{"compound": "CdI2", "system": "sheet", "method": "r2SCAN", "remark": "doubtful: it includes the strain energy of another functional's geometry", "E_f [eV per atom]": -0.9}
{"compound": "ScInO3", "space_group": "P63/mmc, hexagonal", "method": "r2SCAN", "E_f [eV per atom]": -2.8}
{"compound": "Ba2RuSnO6", "space_group": "P4/mmm, tetragonal", "method": "PBE", "remark": "not the ground state", "E_f [eV per atom]": -1.9}
{"compound": "V10NiSnSb4", "space_group": "I422, tetragonal", "method": "PBE", "E_f [eV per atom]": -0.1}
{"compound": "ThPt2Si2", "space_group": "I4/mmm, tetragonal", "method": "AM05", "remark": "doubtful: it includes the strain energy of another functional's geometry", "E_f [eV per atom]": -1.1}
{"compound": "Mg2Zn3O5", "space_group": "Imm2", "method": "PBE", "E_f [eV per atom]": -1.9}
{"compound": "Pb3Si7", "space_group": "I-4m2, tetragonal", "method": "LAK", "remark": "doubtful: it includes the strain energy of another functional's geometry", "E_f [eV per atom]": 0.2}
{"compound": "NaBiZr2O6", "space_group": "P4/mmm, tetragonal", "method": "PBE", "remark": "doubtful: it includes the strain energy of another functional's geometry", "E_f [eV per atom]": -2.5}
{"compound": "AlB2P3", "space_group": "P-6m2, hexagonal", "method": "r2SCAN", "remark": "doubtful: it includes the strain energy of another functional's geometry", "E_f [eV per atom]": 0.0}
{"compound": "PtNiGeSi", "space_group": "P4mm, tetragonal", "method": "PBE", "E_f [eV per atom]": -0.4}
{"compound": "Fe2PdNiB2", "space_group": "Cm", "method": "PBEsol", "E_f [eV per atom]": -0.2}
{"compound": "HfSiGe2", "space_group": "P-4m2, tetragonal", "method": "r2SCAN", "E_f [eV per atom]": 0.3}
{"compound": "BaPbSn2O6", "space_group": "Pmm2, orthorhombic", "method": "PBE", "E_f [eV per atom]": -1.8}
{"compound": "WReSeTe3", "space_group": "P3m1, trigonal", "method": "PBE", "remark": "doubtful: it includes the strain energy of another functional's geometry", "E_f [eV per atom]": 0.0}
{"compound": "BiTe", "space_group": "R-3m", "experimental value": "BiTe (P-3m1): formation enthalpy -34 kJ/mol (298 K, EMF of concentration cells)", "method": "LDA", "remark": "doubtful: it includes the strain energy of another functional's geometry", "E_f [eV per atom]": -0.1}
{"compound": "Cs2SnBr3I3", "space_group": "R3m, rhombohedral", "method": "WC", "remark": "doubtful: it includes the strain energy of another functional's geometry", "E_f [eV per atom]": -1.3}